Simulation summary

At the PBE+D3(BJ) level, ordered Bi$_{2}$S$_{1.5}$Te$_{1.5}$ (C2/m) shows a volume per atom of 30.3 Å^3/atom. According to PBE, Hf2CoNi2Si4 (Imm2) (at 6 GPa) has a lattice parameter a of 3.931 Å, a lattice constant b of 6.817 Å, a cell parameter along the c axis of 9.535 Å, a calculated density of 8.392 g/cm³, an average distance from each atom to its closest neighbor of 2.393 Å and a shortest Ni–neighbor distance in the first coordination shell of 2.331 Å. According to PET-MAD-S 1.6 (machine-learned potential), WP (P6$_{3}$mc) has an elastic constant C$_{11}$ of 126.5 GPa, an elastic constant C$_{12}$ of 75.76 GPa, an elastic constant C$_{13}$ of 125.4 GPa, an elastic constant C$_{33}$ of 385.1 GPa and an elastic constant C$_{44}$ of 0.24 GPa. According to AM05, Ti2RuFeO6 (R3) has a calculated E$_{gap}$ of 0.54 eV. At the r2SCAN level, Sr$_{2}$ZrRuO$_{6}$ (I4/m) shows a D(E) averaged from about 0.2 eV below to about 0.2 eV above E$_{F}$ of 0.253 states/eV per atom, a spin polarisation near the Fermi level of -100 % and a maximum local spin moment of 1.458 Bohr magnetons. According to r2SCAN, NiAs-type NbS (P63/mmc) (+1% biaxial strain in the (0001) plane) has an ε$_{zz}$ (z normal to the (0001) plane) of -0.768 %. According to PBE, IrPt3Si4 (Pm) (-1% uniaxial strain along [001]) has a volume per atom of 15.0 Å^3/atom. According to WC, CaCdO2 (P4/mmm) has a volume per atom of 14.3 Å^3/atom. According to MEAM (force field), CoCu$_{2}$ (I4/mmm) (under biaxial strain of +1% in the (110) plane) has a volume per atom of 11.8 Å^3/atom. In experiments on ZnS (phase not stated) at ambient pressure, the electron mass is 0.28 m_e (300 K). At the PBE level, 10H-ZnS (P63mc) (at 3 GPa) shows an electron effective mass of 0.18 m_0. According to PBEsol, Ni2BiBr (P-4m2) has a frequency of the lowest Γ-point optical mode (negative values denote imaginary frequencies) of 60.13 cm^-1. According to PBEsol, AgCuCr$_{2}$O$_{4}$ (C2/m) has a formation energy of -1.38 eV atom⁻¹. According to PBEsol, Sn$_{2}$Si$_{2}$Ge$_{3}$C (Cm) (under biaxial strain of +3% in the (100) plane) has a D(E) averaged from about 0.2 eV below to about 0.2 eV above E$_{F}$ of 0.197 states/eV per atom. According to CHGNet 0.3.0 (machine-learned potential), ordered In$_{0.5}$Ga$_{0.25}$Al$_{0.25}$As (Pmm2) (under biaxial strain of +2.4% in the (010) plane) has a volume per atom of 26.9 Å^3/atom. At the PBE level, Al$_{3}$PAs$_{2}$ (Imm2) shows a direction-averaged hole mass m$_{h}$ (harmonic mean) of 0.284 m_0. At the LDA level, Ta$_{2}$NbPN$_{2}$ (Pm) shows a D(E) averaged from about 0.2 eV below to about 0.2 eV above E$_{F}$ of 0.237 states/eV per atom. When FePt (P4/mmm) is measured, the ordered moment is 2.8 μB (for Fe, by neutron diffraction, on a bulk sample). According to PBE, fct FePt (20 GPa) has a D(E) averaged from about 0.2 eV below to about 0.2 eV above E$_{F}$ of 0.617 states/eV per atom, a mean Fermi velocity ⟨v$_{F}$⟩ of 5.274 10⁵ m/s, a spin polarisation near the Fermi level of -28.51 %, a maximum local spin moment of 2.798 Bohr magnetons, a Drude plasma energy ħω_p averaged over directions of 6.723 eV and an intraband plasma energy for polarisation parallel to the basal plane of 6.971 eV. According to PBE+U, Cu$_{3}$NiO$_{4}$ (Pmn2$_{1}$) has a lattice parameter a of 6.355 Å, a lattice constant b of 5.488 Å and a cell parameter along the c axis of 5.333 Å. At the revPBE level, CsCl-type RuAl shows a D(E) averaged from about 0.2 eV below to about 0.2 eV above E$_{F}$ of 0.781 states/eV per atom and a mean Fermi velocity ⟨v$_{F}$⟩ of 5.630 10⁵ m/s. At the PET-OMAD-S+D3(BJ) (machine-learned potential) level, elpasolite Cs$_{2}$NaInCl$_{6}$ (under biaxial strain of -1.6% in the (001) plane) shows a volume per atom of 26.9 Å^3/atom. When unstrained ErSb (Fm-3m) is measured, the ordered moment is 7 μB (powder, for Er, neutron diffraction). According to PBE, rock-salt ErSb (Fm$\bar{3}$m) (under biaxial strain of -1% in the (111) plane) has a D(E) averaged from about 0.2 eV below to about 0.2 eV above E$_{F}$ of 2.974 states/eV per atom, a mean Fermi velocity ⟨v$_{F}$⟩ of 1.008 10⁵ m/s, a spin polarisation near the Fermi level of -85.05 %, a maximum local spin moment of 2.554 Bohr magnetons, an elastic strain energy of -29.23 meV atom⁻¹ and an avg. in-plane stress (+ = tension) of -0.435 GPa. At the r2SCAN level, Pd$_{2}$GeIn (C222) shows a volume per atom of 17.4 Å^3/atom. According to PBEsol, Zn2SSe (P3m1) has an electron effective mass of 0.14 m_0. According to vdW-DF-C09, HfS$_{2}$ (Pa$\bar{3}$) has an energy relative to the 1T phase of 257.2 meV atom⁻¹. According to PBEsol, Al$_{3}$AsSb$_{2}$ (P3m1) has a calculated density of 4.096 g/cm³, an average distance from each atom to its closest neighbor of 2.568 Å, a lattice parameter a of 4.229 Å and an average distance from the Al site to its 4 nearest neighbors of 2.599 Å. At the PBEsol level, ordered Sc$_{0.8}$In$_{0.2}$N (R$\bar{3}$m) (under biaxial strain of +1.5% in the (0001) plane) shows a calculated direct gap E$_{g}$,dir of 1.440 eV. According to r2SCAN, ordered Si$_{0.5}$Ge$_{2.5}$N$_{4}$ (Pm) (uniaxial strain ε = +0.75% along [001]) has an electron effective mass of 0.29 m_0. According to MACE-MPA-0 (machine-learned potential), 39R-SiC (R3m) (under biaxial strain of +3% in the (11$\bar{2}$0) plane) has an elastic strain energy of 29.39 meV atom⁻¹ and an avg. in-plane stress (+ = tension) of 14.30 GPa. At the LDA level, In2Al2NAs3 (Pm) shows a calculated density of 5.254 g/cm³, an average distance from each atom to its closest neighbor of 2.249 Å, a lattice parameter a of 5.413 Å, a lattice constant b of 3.801 Å, a cell parameter along the c axis of 8.023 Å and a lattice angle β of the conventional cell of 90.72 deg. According to PBE0, CuIn$_{2}$SbS$_{2}$ (I$\bar{4}$m2) has a calculated direct gap E$_{g}$,dir of 1.022 eV. At the LDA level, WVSe$_{2}$Te$_{2}$ (P$\bar{6}$m2) (in the WMoSe$_{2}$Te$_{2}$ lattice) shows a net magnetic moment μ of 0.14 Bohr magnetons per atom. In experiments on WSe2 (P63/mmc), a = 3.282, c = 12.937 Å (2H) and the density is 9.35 g/cm³ (2H). At the rev-vdW-DF2 level, 2H-WSe2 (P63/mmc) shows a lattice parameter a of 3.302 Å, a cell parameter along the c axis of 13.11 Å, a calculated density of 9.172 g/cm³ and an average distance from each atom to its closest neighbor of 2.544 Å.